Calculated properties

With HSE06 hybrid DFT, we obtain for the Ce-Cu-Al compound CeCuAl₃ (#42) (remark: doubtful) a V/N of 19.3 A^3/atom.
Calculations on Au3Cu (Pmm2) with DFT (PBEsol) yield a V/N of 15.8 A^3/atom. When Au3Cu (Pm-3m) is measured, the volume is 17.07 Å³/atom (diffraction).
Calculations on GeSiC (#8) with r2SCAN meta-GGA yield a V/N of 14.2 A^3/atom.
With vdW-DF3-opt2, we obtain for Ca₂Na₂SeTeF₂ (#99) a V/N of 20.7 A^3/atom.
Calculations on ordered In₀.₅Ga₀.₅As₀.₂₅P₀.₇₅ (#156) with HSE06 hybrid DFT yield a V/N of 23.6 A^3/atom.
Calculations on TaMoSi (P-62m) with HSE06 hybrid DFT yield a V/N of 15.1 A^3/atom.
With HISS, we obtain for WAlO4 (Cmmm) a V/N of 9.7 A^3/atom. When WAlO4 (C2/m) is measured, the volume is 9.78 Å³/atom (diffraction).
With r2SCAN meta-GGA, we obtain for potassium lithium phosphide (KLi₂P) (#225) a V/N of 18.4 A^3/atom.